DFT results

Calculations on Ag2WS4 (I-42m) with r2SCAN+rVV10 shifted to the HSE06 gap yield a refractive index at 589 nm (across c) of 2.96 and a refractive index at 589 nm (along c) of 2.94.
With r2SCAN shifted to the HSE06 gap, we obtain for BaBe2N2 (I4/mcm) a refractive index at 589 nm (across c) of 2.25 and a refractive index at 589 nm (along c) of 2.37.
Calculations on Mg3Fe2O5 (P-1) with r2SCAN+U shifted to the HSE06 gap yield a refractive index at 589 nm (at 49° from b) of 1.92, a refractive index at 589 nm (at 53° from c) of 1.95 and a refractive index at 589 nm (at 23° from a) of 1.98.
Calculations on Rb2W2O7 (P2_1/c) with r2SCAN shifted to the HSE06 gap yield a refractive index at 589 nm (along b) of 2.00, a refractive index at 589 nm (at 11° from a) of 2.03 and a refractive index at 589 nm (at 10° from c) of 2.09.
Calculations on monoclinic GeAs with r2SCAN+rVV10 shifted to the HSE06 gap yield a refractive index at 589 nm (at 6° from a) of 3.93, a refractive index at 589 nm (along b) of 4.36 and a refractive index at 589 nm (nearly perpendicular to the ab plane) of 4.55.
When InAlP2 (alloy, F-43m) is measured, the refractive index is 2.9251 (film, at 1735.21 nm, spectroscopic ellipsometry at 1.735 µm). Calculations on InAlP2 (P-4m2) with r2SCAN shifted to the HSE06 gap yield a refractive index at 589 nm (across c) of 3.11 and a refractive index at 589 nm (along c) of 3.13.
Calculations on Ba7Sr5W4N16 (P2_1) with r2SCAN shifted to the HSE06 gap yield a refractive index at 589 nm (along a) of 2.35, a refractive index at 589 nm (along c) of 2.39 and a refractive index at 589 nm (along b) of 2.39.
With r2SCAN shifted to the HSE06 gap, we obtain for KCoHfS3 (P2_1/m) a refractive index at 589 nm (at 6° from a) of 2.38, a refractive index at 589 nm (nearly perpendicular to the ab plane) of 2.60 and a refractive index at 589 nm (along b) of 3.03.
With r2SCAN+rVV10 shifted to the HSE06 gap, we obtain for RbPuGe2Cl8 (P-1) a refractive index at 589 nm (at 40° from a) of 1.74, a refractive index at 589 nm (at 15° from c) of 1.80 and a refractive index at 589 nm (at 40° from b) of 1.85.
With r2SCAN+rVV10 shifted to the HSE06 gap, we obtain for CuClF4 (P2/c) a refractive index at 589 nm (at 29° from c) of 0.24, a refractive index at 589 nm (along b) of 0.19 and a refractive index at 589 nm (at 49° from a) of 2.10.
With r2SCAN shifted to the HSE06 gap, we obtain for KBa3RuO6 (R-3c) a refractive index at 589 nm (across c) of 2.23 and a refractive index at 589 nm (along c) of 2.18.
Calculations on Rb6Te2O9 (C2/c) with r2SCAN shifted to the HSE06 gap yield a refractive index at 589 nm (at 9° from a) of 1.67, a refractive index at 589 nm (nearly perpendicular to the ab plane) of 1.68 and a refractive index at 589 nm (along b) of 1.69.
Calculations on NaPrO2 (I4_1/amd) with r2SCAN shifted to the HSE06 gap yield a refractive index at 589 nm (across c) of 1.90 and a refractive index at 589 nm (along c) of 1.92.
Calculations on C15H14O5 (P2_1) with r2SCAN+rVV10 shifted to the HSE06 gap yield a refractive index at 589 nm (at 32° from a) of 1.65, a refractive index at 589 nm (at 43° from c) of 1.72 and a refractive index at 589 nm (along b) of 1.78.
Calculations on YBi3O6 (R-3) with r2SCAN shifted to the HSE06 gap yield a refractive index at 589 nm (across c) of 2.37 and a refractive index at 589 nm (along c) of 2.28.
With r2SCAN shifted to the HSE06 gap, we obtain for Li3PrAs2 (P-3m1) a refractive index at 589 nm (across c) of 4.01 and a refractive index at 589 nm (along c) of 3.16.